crystal; symmetry; theory; result; experiment
monoclinic CsK2SnBS5; C2/c; r²SCAN+rVV10; "shear modulus μ 10 GPa; elastic modulus (E) 26 GPa"; -
orthorhombic GaAlN2; Cmmm; r2SCAN meta-GGA; bulk modulus K 192 GPa; -
rhombohedral Ga4Al12GeAs15; R3m; r2SCAN meta-GGA; net spin moment 0.0 μ_B/atom; -
monoclinic CaLu2ZrS6; C2/m; r2SCAN meta-GGA; formation energy from the elements -2.2 eV atom⁻¹; -
hexagonal Hf5Sb3 (11-22); P6_3/mcm; r2SCAN meta-GGA; work function φ 3.7 eV; -
tetragonal FeO; I4/mmm; r²SCAN+U+rVV10; "highest magnetic moment on any atom 3.37 μ_B; spontaneous magnetization 0.00 T; energy change from FM to the most stable non-FM ordering -54 meV per magnetic atom"; FeO (Fm-3m): ordered moment 4.03 μB (for Fe, for the composition Fe₀.₉₉O, at 8 K, by neutron diffraction, on a powder)
alpha-Ni2SiO4; -; HSE06 hybrid DFT; formation energy from the elements -2.1 eV atom⁻¹; formation enthalpy -1400.8 kJ/mol, or -2.074 eV/atom (orthorhombic, 298 K)
Ba3HfO5; P4/nmm; r2SCAN meta-GGA; formation energy from the elements -3.1 eV atom⁻¹; -